Simulation summary

| Compound | Space group | System | Theory | Bulk modulus B0 [GPa] | measured |
|---|---|---|---|---|---|
| Ti7NiSi8 | Pm, No. 6 | - | PET-OMat-S (machine-learned potential) | 142 | - |
| CdIn2HfO6 | P-6m2, No. 187 | - | SevenNet-l3i5 (machine-learned potential) | 118 | - |
| Fe5Mo3 | Im-3m | - | SevenNet-l3i5 (machine-learned potential) | 234 | - |
| ordered Mg0.5Zn0.5O | R-3m, No. 166 | - | PET-OMat-S (machine-learned potential) | 153 | - |
| Na6Cl5I | Cmmm, No. 65 | - | PET-MAD-S 1.6 (machine-learned potential) | 25 | - |
| boron phosphide | Fm-3m, No. 225 | - | SevenNet-l3i5 (machine-learned potential) | 89 | BP (F-43m): bulk modulus = 175 GPa (polycrystal, 298 K) |
| Al3PAs2 | I-4m2, No. 119 | with the lattice vectors of Ga3PAs2 | MACE-MPA-0 (machine-learned potential) | 84 | - |
| ordered In0.5Al0.5P0.25Sb0.75 | P3m1, No. 156 | - | PET-OMAD-S (machine-learned potential) | 51 | - |
| gallium(II) sulfide | P63mc, No. 186 | - | PBE+D3(BJ) | 34 | GaS (P63/mmc): bulk modulus = 37 GPa |
| rhombohedral germanium telluride | - | - | DFT-PBEsol | 44 | bulk modulus = 38.7 GPa (rhombohedral, ceramic, 300 K, derived from ultrasonic sound velocities) |
| Rb4GaVF12 | P-3m1 | - | r²SCAN+D3(BJ) | 22 | - |
| ordered LiTa0.5Nb0.5O3 | R-3, No. 148 | - | SevenNet-l3i5+D3(BJ) (machine-learned potential) | 142 | - |
| ordered Sc0.5In0.5N | P4/mmm, No. 123 | - | PET-OMat-S (machine-learned potential) | 177 | - |
| CoAuAg6In4 | Cm, No. 8 | - | PET-OMat-S (machine-learned potential) | 76 | - |
| In5GaP6 | P3m1, No. 156 | - | GFN1-xTB (tight binding) | 69 | - |
| ordered Hf0.5Zr0.5Br4 | P2, No. 3 | - | PET-MAD-S 1.6+D3(BJ) (machine-learned potential) | 13 | - |